Simulation summary

formula, symmetry, functional, remark, transverse elastic wave velocity in the polycrystal [km/s], θ_D from elastic constants [K], experiment
intermetallic Au2NiIn, Pmmm, DFT-PBE, -, 1.597, 209.4, -
Al2SbAs, P-4m2, DFT-PBE, -, 2.935, 324.7, -
scandium tantalate, Pnc2, DFT-PBEsol, -, 3.275, 483.0, -
AlBAsSb, R3m, DFT-PBE, -, 3.396, 404.2, -
3C-silicon carbide, -, PET-OMAD-S (machine-learned potential), -, 7.343, 1105, "Debye temperature = 1200 K (3C, quoted as acoustic-phonon Debye temperature, approximate); SiC (phase not stated): transverse speed of sound = 7.74 km/s (ceramic, SiC-B grade, density 3.23 g/cm3)"
Ti3CN2, Cmcm, GFN1-xTB (tight binding), -, 4.709, 740.4, -
zinc-blende ScN, F-43m, r2SCAN+rVV10, -, 3.713, 510.6, ScN (Fm-3m): Debye temperature = 721 K
R8 silicon, R-3, MACE-MPA-0 (machine-learned potential), doubtful: this method may have relaxed the cell to another structure than the given one, 4.439, 552.7, "Si (Fd-3m): transverse speed of sound = 5.33 km/s; Si (diamond, Fd-3m): Debye temperature = 658 K (below 4 K)"
RuTeSe, Pmn21, DFT-PBEsol, -, 3.046, 369.8, -
Hf2GeSiO8, Cmm2, DFT-PBEsol, -, 4.005, 606.3, -
GeSi8C, Imm2, GFN1-xTB (tight binding), -, 4.408, 542.9, -
zinc chromite, I41/amd, DFT-r2SCAN, -, 3.794, 582.6, -
MgTiTa2O8, P2, DFT-PBEsol, -, 3.367, 504.9, -
niobium hafnium oxide (Nb3HfO8), Immm, MACE-MPA-0 (machine-learned potential), -, 3.484, 502.9, -
zinc-blende lithium bromide, -, DFT-r2SCAN, -, 1.571, 179.1, "LiBr (Fm-3m): transverse speed of sound = 2.072 km/s (isotropic speed), Debye temperature = 244 K (300 K, from elastic constants, elastic origin inferred)"
yttrium scandium indium nitride (YSc2In2N5), Amm2, PET-OMAD-S (machine-learned potential), -, 4.170, 594.4, -